Simulation summary

crystal; space group; case; measured; method; remark; result
Cl1 Ni3 P1 Sn2; R3m; -; -; PET-OMat-S (machine-learned potential); -; heat of formation -0.30 eV/atom
CrMoC2; P4/mmm; -; -; PET-OMat-S (machine-learned potential); -; bulk modulus 247 GPa
SnGeSi2O8; C2/m; -; -; GW (G0W0@PBE); -; calculated bandgap 4.77 eV
Fe3GaO6; R3; +1% biaxial strain in the (0001) plane; -; PBE; -; V/N 10.3 A^3/atom
Ni2AuAg; Pmm2; -2% uniaxial strain along [100]; -; PBEsol; -; V/N 13.7 A^3/atom
Hf1 N2 V1; P4/mmm; -; -; AM05; -; "near-Fermi-level density of states (DOS, window half-width ≈ 0.2 eV) 0.726 states/eV per atom; average vF 4.407 10⁵ m/s"
Bi1 I1 Pd1 Pt1; P3m1; -; -; PBE; -; V/N 24.0 A^3/atom
Co1 Ir1; R-3m; +1.6% uniaxial strain along [11-20]; -; PET-OMat-S (machine-learned potential); not the ground state; V/N 13.0 A^3/atom
WMoO6; P4cc; -1.5% biaxial strain in the (001) plane; -; PBEsol; -; "E(ε) − E(0) 3.531 meV atom⁻¹; mean biaxial stress (tension positive) -2.537 GPa"
Bi3 Ge1 Sb1 Te7; P3m1; -; -; rVV10; -; calculated minimum direct band gap 0.328 eV
ordered Al₀.₅In₀.₅N; Pmma; -; Al0.5In0.5N (alloy, wurtzite, P63mc): optical gap 2.56 eV (film, sputtered on sapphire, degenerate n-type 10^20-10^21 cm-3, Burstein-Moss shifted); HSE06@PBE; -; calculated minimum direct band gap 1.660 eV
cubic PbCrO₃; -; on the lattice of PbTiO3; -; PET-OMat-S (machine-learned potential); -; "GH 27.08 GPa; polycrystalline Young's modulus (Hill) 75.12 GPa; C11 113.8 GPa; C12 109.7 GPa; C44 80.51 GPa; Poisson's ratio (Hill) 0.387"
Ag3 Al2 Cu3; Pm; -; -; LDA; -; heat of formation -0.11 eV/atom
CdSnO2; P21/m; at 4 GPa; -; r2SCAN; -; direction-averaged hole mass mh (harmonic mean) 0.756 mₑ
B8 Fe1 Mn1; P2/m; -3% uniaxial strain along [001]; -; PBEsol; -; "near-Fermi-level density of states (DOS, window half-width ≈ 0.2 eV) 0.167 states/eV per atom; degree of spin polarisation around EF -12.39 %; maximum site-projected spin moment 0.483 Bohr magnetons"
w-boron nitride; -; -; BN (F-43m): volume 5.91 Å³/atom (diffraction); RPBE; -; V/N 6.0 A^3/atom
ordered In₀.₅Al₀.₅P; P-4m2; -; In0.5Al0.5P (zincblende random alloy, F-43m): smallest direct gap 2.6 eV (film, low-temperature optical absorption); HSE06@PBE; -; calculated minimum direct band gap 2.530 eV
PtZnSn2; P-3m1; -; -; PBE; -; V/N 22.2 A^3/atom
Bi2 Zn3; Pn-3m; -; -; SevenNet-l3i5 (machine-learned potential); -; lowest q = 0 optical phonon frequency ν_opt (minus sign if imaginary) -46.83 1/cm
CoAl7; Pmmm; -; -; r2SCAN; -; near-Fermi-level density of states (DOS, window half-width ≈ 0.2 eV) 0.326 states/eV per atom
Mo1 Nb1 S2 Se2; P3m1; -; -; r2SCAN; -; near-Fermi-level density of states (DOS, window half-width ≈ 0.2 eV) 0.451 states/eV per atom
ordered W₀.₅Mo₀.₅; Cmmm; -1.5% biaxial strain in the (001) plane; -; PBEsol; -; lowest q = 0 optical phonon frequency ν_opt (minus sign if imaginary) 144.3 1/cm
ZrPtS4; P2/m; -; -; LDA; -; calculated minimum direct band gap 0.694 eV
Ga1 In4 N6 Sc1; Cm; -; -; r2SCAN; -; direction-averaged hole mass mh (harmonic mean) 0.470 mₑ